DFT results

formula, symmetry, case, functional, result, measured
Bi4 Mg5 Sr1, "P-3m1, no. 164", -, PET-OMAD-S (machine-learned potential), Hill-averaged shear modulus G_H 18.17 GPa; Young's modulus (Voigt–Reuss–Hill average) 46.67 GPa; elastic tensor component C11 61.25 GPa; elastic tensor component C12 30.44 GPa; elastic tensor component C13 19.92 GPa; elastic tensor component C33 62.30 GPa, -
Ag4 Ca1 Mg1, "F-43m, no. 216", -, MACE-MPA-0 (machine-learned potential), Hill-averaged shear modulus G_H 21.79 GPa; Young's modulus (Voigt–Reuss–Hill average) 57.89 GPa; elastic tensor component C11 76.68 GPa; elastic tensor component C12 46.03 GPa; elastic tensor component C44 27.58 GPa; ν (Hill average) 0.329, -
Rb1 Te2 Y1, "R3m, no. 160", -, DFT-PBEsol, Hill-averaged shear modulus G_H 17.02 GPa; Young's modulus (Voigt–Reuss–Hill average) 42.95 GPa; elastic tensor component C11 51.67 GPa; elastic tensor component C12 19.57 GPa; elastic tensor component C13 18.04 GPa, -
Al3 Ga1 In1 Sb5, "R3m, no. 160", -, DFT-PBEsol, Hill-averaged shear modulus G_H 27.45 GPa; Young's modulus (Voigt–Reuss–Hill average) 69.76 GPa; elastic tensor component C11 91.52 GPa; elastic tensor component C12 32.08 GPa; elastic tensor component C13 27.58 GPa; elastic tensor component C33 99.00 GPa, -
Mn3Pb, Cmcm, -, SevenNet-0 (machine-learned potential), "Hill-averaged shear modulus G_H 37.30 GPa; Young's modulus (Voigt–Reuss–Hill average) 94.16 GPa; ν (Hill average) 0.262; speed of sound (longitudinal, polycrystalline) 3.554 km s⁻¹; speed of sound (shear waves, polycrystal) 2.018 km s⁻¹; Debye temperature Θ_D from the average sound velocity 260.5 K", -
Ca1 O6 Se1 Sn1, "P312, no. 149", -, SevenNet-0 (machine-learned potential), Hill-averaged shear modulus G_H 44.60 GPa; Young's modulus (Voigt–Reuss–Hill average) 116.0 GPa; elastic tensor component C11 217.9 GPa; elastic tensor component C12 110.2 GPa; elastic tensor component C13 48.47 GPa; elastic tensor component C33 106.7 GPa, -
tetragonal hafnium dioxide, -, at 7.5 GPa, PET-OMAD-S (machine-learned potential), Hill-averaged shear modulus G_H 103.7 GPa; Young's modulus (Voigt–Reuss–Hill average) 271.8 GPa; elastic tensor component C11 447.9 GPa; elastic tensor component C12 262.6 GPa; elastic tensor component C13 99.48 GPa; elastic tensor component C33 382.4 GPa, "HfO2 (P21/c) at ambient pressure: shear modulus 109.2 GPa (powder, sonic resonance at room temperature), Young's modulus 283.6 GPa (powder, sonic resonance at room temperature)"
As2 B7 Sb5, "R3m, no. 160", -, MACE-MPA-0+D3(BJ) (machine-learned potential), Hill-averaged shear modulus G_H 52.86 GPa; Young's modulus (Voigt–Reuss–Hill average) 139.9 GPa; elastic tensor component C11 203.1 GPa; elastic tensor component C12 89.93 GPa; elastic tensor component C13 91.77 GPa; elastic tensor component C33 239.0 GPa, -